DFT results

Compound & Symmetry & System & Method & Result & lab value \\
\hline
trigonal TiSnTe4 & P3m1 & - & r2SCAN+D3(BJ) & wavenumber of the lowest-lying optical phonon at the Brillouin zone centre (negative if imaginary) 17.15 cm⁻¹ & - \\
cubic Y2NiZn & Fm-3m & - & PBEsol & wavenumber of the lowest-lying optical phonon at the Brillouin zone centre (negative if imaginary) 63.10 cm⁻¹; electron-phonon coupling parameter 0.412; mean free path l_e of conduction electrons at room temperature 5.236 nm & - \\
trigonal Ba3ZrTi2O9 & P-3m1 & - & PBEsol & wavenumber of the lowest-lying optical phonon at the Brillouin zone centre (negative if imaginary) -74.46 cm⁻¹ & - \\
hexagonal zinc telluride & P6_3mc & applied [1-100]–[11-20] shear of +3.38% & PBEsol & wavenumber of the lowest-lying optical phonon at the Brillouin zone centre (negative if imaginary) 39.77 cm⁻¹; κ_l,avg (300 K) 16.22 W m-1 K-1; phonon thermal conductivity κ_ph in the plane normal to c at room temperature 16.45 W m-1 K-1; c-axis κ_lat at room temperature 15.76 W m-1 K-1; lattice thermal conductivity (κ_xx + κ_yy + κ_zz)/3 at room temperature with one isotope per element 16.80 W m-1 K-1 & unstrained ZnTe (F-43m): thermal conductivity = 0.18 W/(cm K) (300 K, lattice part), thermal conductivity = 18 W/(m K) (300 K); unstrained ZnTe (cubic, F-43m): thermal conductivity = 0.18 W/(cm K) (300 K) \\
antiperovskite Mg3NAs & Pm-3m & at a pressure of 2.5 GPa & PBEsol & wavenumber of the lowest-lying optical phonon at the Brillouin zone centre (negative if imaginary) 152.1 cm⁻¹ & - \\
monoclinic Ca3Cd2Sb4 & C2/m & - & PET-OMat-S (machine-learned potential) & wavenumber of the lowest-lying optical phonon at the Brillouin zone centre (negative if imaginary) 39.38 cm⁻¹ & - \\
CsCl-type RuSi & Pm-3m & +2.25% shear strain between [110] and [001] & HISS & wavenumber of the lowest-lying optical phonon at the Brillouin zone centre (negative if imaginary) 204.6 cm⁻¹ & - \\
Sr2CuSi & Amm2 & - & PBEsol & wavenumber of the lowest-lying optical phonon at the Brillouin zone centre (negative if imaginary) 73.46 cm⁻¹; electron-phonon coupling parameter 0.326; mean free path l_e of conduction electrons at room temperature 5.877 nm & - \\
tetragonal SrScGa & P4/nmm & - & PET-OMAD-S (machine-learned potential) & wavenumber of the lowest-lying optical phonon at the Brillouin zone centre (negative if imaginary) 81.93 cm⁻¹ & - \\
Ta2TiCo9 & P-3m1 & - & EAM (force field) & wavenumber of the lowest-lying optical phonon at the Brillouin zone centre (negative if imaginary) 91.36 cm⁻¹ & - \\
tetragonal Zn5Cu4 & I4/mmm & - & PBEsol & wavenumber of the lowest-lying optical phonon at the Brillouin zone centre (negative if imaginary) 99.66 cm⁻¹ & - \\
cubic PdAl2 & Fm-3m & biaxially strained by +1.2% in the (001) plane & optB88-vdW & wavenumber of the lowest-lying optical phonon at the Brillouin zone centre (negative if imaginary) 216.2 cm⁻¹ & - \\